Within DFT (r2SCAN), Ca2Ni3Ga5 (No. 72) (remark: the magnetic order is undecided) is found to have a magnetic moment of 0.01 μB/atom.
ZnAl4As4Se (No. 160) was studied in r2SCAN+rVV10, where its formation energy equals -0.65 eV/atom.
In the lab, InGe2SbTe5 (trigonal, P-3m1) shows a density of 6.4356 g/cm³ (X-ray density from lattice parameters). InGe2SbTe5 (No. 156) was studied in r2SCAN+rVV10, where its density equals 6.31 g/cm³, its energy above competing phases equals 49 meV/atom, its cohesive energy equals 3.02 eV/atom and its states at Fermi level equals 0.33 per eV per atom.
Within a hydrogen-like model (on r2SCAN's band mass), interstitial Na in Pb3O4 (P42/mbc) (remark: a hydrogen-like estimate) is found to have a defect's donor level, below the conduction-band bottom of 0.02 eV and a defect's deepest level, from the nearer band edge of 0.02 eV.
Within HSE06+D3, ZnC2S2O6F6 (No. 148) is found to have a magnetic moment of 0.00 μB/atom.
Within DFT (r2SCAN), the YCo(CN)6(10-12) surface (No. 194) (no spin) is found to have a surface energy of 0.68 J/m2.
Experiment gives Li2CuSn (F-43m) a volume of 15.49 Å³/atom (diffraction). Li2CuSn (No. 216) was studied in DFT (r2SCAN), where its volume equals 15.3 Å³/atom.
Within DFT (r2SCAN), the Zr2Be3Si(102) surface (No. 69) is found to have a work function of 4.25 eV.
Within DFT (r2SCAN), ThMg2Si2 (No. 123) is found to have a magnetic moment of 0.00 μB/atom.
Ni4Ga3Ge (No. 146) was studied in DFT (r2SCAN), where its bulk modulus equals 164 GPa.
Cr3B4 (No. 71) was studied in DFT (PBEsol), where its shear modulus equals 223 GPa and its Young's modulus equals 543 GPa.
Within DFT (r2SCAN), Ca5SeS4 (I4/mmm) is found to have a magnetic moment of 0.00 μB/atom.
Within HSE06+D3, ordered Mg0.25Cd0.25Zn0.5Te (No. 121) is found to have a computed least direct gap of 2.37 eV, a computed band gap with spin-orbit coupling of 2.07 eV, a density of 5.37 g/cm³ and an energy above competing phases of 32 meV/atom.
the Re3Fe13(111) surface (No. 38) was studied in DFT (r2SCAN), where its surface energy equals 2.73 J/m2.
Within r2SCANh, Cu2CoB2O6 (No. 14) (remark: the magnetic order is undecided) is found to have a magnetic moment of 0.00 μB/atom.
Within DFT (r2SCAN), the YPtZn(210) surface (No. 62) (remark: on (210), next to Pt and Y) is found to have an energy of CH4's fragments side by side in r2SCAN of 0.22 eV.
Measurements on LuVO4 (I41/amd) find a band gap of 3.79 eV (normal-incidence reflectance maximum). Within hybrid DFT (HSE06), zircon-type LuVO4 (I41/amd) is found to have a computed band gap of 4.48 eV.
A single manganese impurity atom in CoNiSi4 (No. 166) was studied in DFT (r2SCAN), where its heat of solution of Mn equals -0.07 eV, its heat of solution of Mn at saturation equals 0.66 eV and its change of volume by one atom of Mn equals 4.5 Å³.
As measured, TaGe2 (P6222) has a density of 11.28 g/cm³ (CrSi2 type, pycnometric). Within DFT (r2SCAN), CrSi2-type TaGe2 is found to have a density of 11.26 g/cm³, a cohesive energy of 5.44 eV/atom and a states at Fermi level of 0.39 per eV per atom.
Cu7MgIn8Te16 (No. 82) was studied in HSEsol, where its magnetic moment equals 0.00 μB/atom.
Within DFT (r2SCAN), the Y2InN(0001) surface (No. 194) is found to have a surface energy of 1.41 J/m2.
Within DFT (r2SCAN), Ti5Rh6Cu (Immm) is found to have a density of 8.85 g/cm³, an energy above competing phases of 15 meV/atom, a cohesive energy of 5.75 eV/atom and a states at Fermi level of 0.72 per eV per atom.
warwickite-type MgGaO(BO3) was studied in hybrid DFT (HSE06), where its computed band gap equals 5.29 eV.
Within DFT (r2SCAN), the Zr4AlSnC2(20-21) surface (No. 187) is found to have a surface energy of 1.78 J/m2.
zircon-type DyAsO4 was studied in DD-r2SCANH (remark: 4f levels left out), where its excess of the least direct gap over the band gap by DD-r2SCANH equals 0.00 eV.
Within r2SCANh, NaAg7B24O40 (No. 1) is found to have a computed band gap with spin-orbit coupling of 3.76 eV, a density of 4.21 g/cm³ and an energy above competing phases of 8 meV/atom.
Within the study of doping limits (r2SCAN, against HSE06's band edges), CaSiO3-walstromite is found to have a n-type doping limit below the conduction-band bottom of 1.00 eV and a p-type doping limit above the valence-band top of 0.89 eV.
Sc6Mg3O (No. 166) was studied in DFT (r2SCAN), where its formation energy equals -0.60 eV/atom.
Al2SeO6 (No. 58) (ion: O, by: vacancy, directions: 1) was studied in a learned potential (on structures that it relaxed and DFT didn't), where its migration barrier for O by vacancies along the easiest path, by a learned potential equals 1.73 eV.
Within r2SCAN+rVV10, ErCuAs2 (No. 129) (remark: 4f moments left out) is found to have a magnetic moment of 0.00 μB/atom.
Within DFT (r2SCAN), Sm3Co2Ge7 (Cmmm) is found to have a volume of 18.7 Å³/atom.
Within DFT (r2SCAN), the (0001) surface of CoCu3Ga6 (P3m1) is found to have an adsorption energy of whole NH3 in r2SCAN of -0.99 eV.